Calculated properties

LDA gives Zn substituting for Li (site 2 of 2) in Li2CoSnS4 (space group Pc) (1 in 8) (remark: doubtful: it includes the strain energy of another functional's geometry) a substitution energy of 1.1 eV.

PBEsol gives the (100) facet of Ba2TbNbO6 (space group I4/m) (5.9-Å-thick slab) a specific surface energy of 0.9 J m-2.

BEEF-vdW gives Sc4Rh2CuZn (space group R-3m) a N(E) within ~0.4 eV of E_F of 0.675 states/eV per atom.

PBEsol predicts that the (100) facet of CeNi2Si2 (space group I4/mmm) (8.0-Å-thick slab) has a N(E) within ~0.2 eV of E_F of 1.611 states/eV per atom, a near-E_F spin polarization of 39.49 % and a highest spin moment of any atom of 0.713 Bohr magnetons.

r2SCAN gives a fluorine substitutional on oxygen (site 6 of 7) in PbZr3O7 (space group P21/m) (1 out of 28) a unit-cell parameter a of 7.145 angstrom, a lattice parameter b of 3.998 angstrom, a unit-cell parameter c of 11.65 angstrom, a mean dopant–neighbour distance over the 4 closest atoms of 2.370 angstrom and a change in average atomic volume of 0.942 %.

optB88-vdW gives neutral selenium on the platinum site in SnPtSe4 (space group P-3m1) (24-atom supercell, referenced to the pure elements) (remark: doubtful: it includes the strain energy of another functional's geometry) a defect formation enthalpy ΔH_f of 1.7 eV.

HSE06 predicts that an iodine substitutional on tellurium in AgAl3As2Te2 (space group P-4m2) (1 out of 8) has a calculated widest DOS gap near the Fermi level E_F of 1.411 eV and a calculated ε(lowest unoccupied) − ε(highest occupied) of 0.000 eV.

r2SCAN+D3(BJ) predicts that Sb substituting for S (site 1 of 2) in YCuS2 (space group P212121) (1 in 16) (remark: doubtful) has a cell spin magnetic moment of 0.333 Bohr magnetons and a highest spin moment of any atom of 0.060 Bohr magnetons.

PBEsol predicts that the (001) facet of filled beta-Mn-type Mo3Pt2N (6.8-Å-thick slab) has a specific surface energy of 3.0 J m-2.

PBEsol predicts that a neutral rubidium vacancy (12-fold site) in Rb3Mn2Br7 (space group I4/mmm) (cell size N_atoms = 24) (remark: not the ground state) has a cell spin magnetic moment of 19 Bohr magnetons and a highest spin moment of any atom of 4.305 Bohr magnetons.

HSE06 gives the (010) facet of Sr2PtZn (space group P21/m) (8.8-Å-thick slab) (remark: doubtful: it includes the strain energy of another functional's geometry) a specific surface energy of 0.6 J m-2.

r2SCAN gives a lead substitutional on aluminum in Rh3Al (space group P4/mbm) (1 out of 8) a N(E) within ~0.4 eV of E_F of 0.806 states/eV per atom.

LC-ωPBE predicts that Sn3Ge12Si (space group P3m1) (remark: doubtful) has a calculated widest DOS gap near the Fermi level E_F of 4.084 eV and a calculated ε(lowest unoccupied) − ε(highest occupied) of 4.084 eV.

In experiments on Ta2AgF12 (P-1), the volume is 14.84 Å³/atom (diffraction). LDA gives Ta2AgF12 (space group P-1) an atomic volume of 13 Å³ per atom.

HSE06 predicts that the (110) facet of Mg2NiAg (space group P4/mmm) (10.8-Å-thick slab) has a N(E) within ~0.2 eV of E_F of 0.348 states/eV per atom.

HSE06 predicts that the (100) facet of SrAg2GeSi (space group I4mm) (4.4-Å-thick slab) has a work function φ of 3.3 eV.